Simulation summary

GGA-PBEsol gives a neutral Sn-on-Mo antisite in MoSn5 [I4/mcm] (24-atom cell, Mo-rich) a formation enthalpy of 2.4 eV. GGA-PBEsol gives a (001)-oriented surface of Pt2Ni5 [No. 12] (film 17.0 angstroms in thickness) a mean nearest-neighbour (NN) spacing of 2.452 angstrom, a film thickness t from the outermost nuclear positions of 15.90 angstrom and a smallest interatomic separation of 2.392 angstrom. r²SCAN gives a thin film exposing the (001) face of Y5AuTe4 (thickness: approx. 9 Å, indexing: ordered cell) a work function φ of 3.1 eV. r²SCAN predicts that a (010)-oriented surface of ordered In0.5Al0.5Se [No. 15] (film 12.1 angstroms in thickness) has a mean nearest-neighbour (NN) spacing of 2.566 angstrom, a film thickness t from the outermost nuclear positions of 10.88 angstrom and a smallest interatomic separation of 2.369 angstrom. r²SCAN+SOC gives a (010)-oriented surface of Zr5C4N [No. 71] (film 9.3 angstroms in thickness) an electronic density of states near the Fermi level (within about 0.2 eV) of 0.213 states/eV per atom. HSE06 predicts that a (100) film of HfNbPd (about 8 Å thick (on the ordered crystal's own axes), with Ni for the outermost Pd) has a work function φ of 3.5 eV. GGA-PBEsol gives Al substituting for B in GdRu3B2 [P6/mmm] (1 in 12) an electronic density of states near the Fermi level (within about 0.4 eV) of 0.706 states/eV per atom, a spin polarization near the Fermi level of 5.22 %, a total magnetization of the cell of 40.54 μ_B and a maximum site-projected spin moment of 7.017 μ_B. r²SCAN gives Y4TeSSe4 [Cm] (remark: doubtful: two programs disagree under PBEsol) a harmonic average of the effective mass of holes over crystal directions of 0.652 m_0. r²SCAN predicts that a (010)-oriented surface of LuHOSe [No. 11] (film 7.8 angstroms in thickness) has a surface energy per unit area of 0.7 J m-2. r²SCAN predicts that a (110)-oriented surface of Mg2V2O7 (magnesium pyrovanadate) [No. 12] (film 5.0 angstroms in thickness) has a surface energy per unit area of 0.7 J m-2. LDA gives a neutral S monovacancy (V_S) (next to 2 Cd, 1 Hg and 1 Mg) in Mg2Cd3HgS6 [No. 8] (pure-element reservoirs, 36-atom supercell) (remark: doubtful: it includes the strain energy of another functional's geometry) a formation enthalpy of 2.6 eV. N12 predicts that Ge substituting for Al (4-fold site) in PdAl4Si [R-3m] (1 in 16) has an electronic density of states near the Fermi level (within about 0.4 eV) of 0.318 states/eV per atom. HSE06 gives a (010)-oriented surface of Co4PdNi [No. 38] (film 3.8 angstroms in thickness) a calculated band-gap energy of 0.0 eV. SCAN+rVV10 predicts that HfTi6SiC4 [No. 187] has an electronic density of states near the Fermi level (within about 0.4 eV) of 0.439 states/eV per atom. r²SCAN+D4 predicts that a (001)-oriented surface of orthorhombic BaCu2S2 (film 10.2 angstroms in thickness) (remark: doubtful: it includes the strain energy of another functional's geometry) has a surface energy per unit area of 0.8 J m-2. r²SCAN predicts that the (100) surface of ScPd7Ga2 [I4/mmm] (6.0 Å film) has a surface energy per unit area of 1.6 J m-2. LDA predicts that a neutral Ge monovacancy (V_Ge) (next to 5 Ge, 2 Mo and 3 Ti) in TiMo2Ge6 [No. 21] (calculated in a cell of 36 atoms) has an electronic density of states near the Fermi level (within about 0.4 eV) of 0.427 states/eV per atom. HSE06 gives SrMg6AlIn [No. 99] a formation enthalpy of -0.1 eV/atom. r²SCAN+SOC gives a (11-20)-oriented surface of LaPdAuAg [No. 160] (film 11.5 angstroms in thickness) a work function φ of 3.7 eV. MS-B86bl gives In substituting for Ga (8-fold site) in MgCo4Ga3 [R-3m] (1 in 12) an electronic density of states near the Fermi level (within about 0.4 eV) of 0.356 states/eV per atom. HSE12s predicts that the (001) surface of TaIrSi [Pnma] (14.5 Å film) has a calculated band-gap energy of 0.0 eV. PET-OMat-S+D3(BJ) (machine-learned potential) predicts that SnSiS2Te2 [No. 4] has a cell volume per atom of 30 Å3/atom. HISS predicts that a (001)-oriented surface of SrAg2Te2 [No. 15] (film 6.8 angstroms in thickness) has a calculated lowest direct bandgap of 1.994 eV. GGA-PBEsol gives O substituting for N (next to 1 Ga and 3 In) in InGaN2 [R3m] (1 in 14) a calculated energy separation between the highest filled and lowest empty states of 0.000 eV. r²SCAN+SOC gives a neutral Ta monovacancy (V_Ta) in Zr3TaC2N2 [No. 166] (pure-element reservoirs, 32-atom supercell) (remark: doubtful: it includes the strain energy of another functional's geometry) a formation enthalpy of 5.9 eV. mTASK gives AgGaSSe [No. 24] a calculated largest gap near EF of 2.076 eV and a calculated energy separation between the highest filled and lowest empty states of 2.076 eV. In the lab, AgGaSSe (alloy, I-42d) shows a band gap of 2.33 eV (nanostructure, UV-vis absorption edge extrapolation). HSE06 gives the (001) surface of CuBiO3 [P21/c] (8.4 Å film) a calculated band-gap energy of 2.0 eV. HSE06 predicts that an Al-for-O substitution (Al_O) in SrRu2O6 [No. 162] (with 5.56% aluminum) has a calculated largest gap near EF of 0.266 eV and a calculated energy separation between the highest filled and lowest empty states of 0.000 eV. In the lab, undoped SrRu2O6 (P-31m) shows a band gap of 0.4 eV (single crystal, 10 K, Ru L3 RIXS). r²SCAN predicts that a Sr-for-Zr substitution (Sr_Zr) in ZrTe (zirconium monotelluride) [No. 187] (1/18 substitution) has a lattice parameter a of 3.837 angstrom, a lattice constant c of 3.892 angstrom, an average of the 6 shortest interatomic distances from the doping site of 3.050 angstrom and a relative change in volume per atom of 2.254 %. r²SCAN predicts that a neutral Ca monovacancy (V_Ca) (next to 12 Au and 4 Sn) in Ca3Au8Sn3 [No. 2] (calculated in a cell of 28 atoms) has an electronic density of states near the Fermi level (within about 0.4 eV) of 0.364 states/eV per atom. r²SCAN predicts that a (010)-oriented surface of Mo3Ag [No. 65] (film 6.5 angstroms in thickness) has a surface energy per unit area of 2.3 J m-2. GGA-PBEsol gives a (100)-oriented surface of Ru2CuAl3 [No. 129] (film 8.5 angstroms in thickness) a work function φ of 4.9 eV.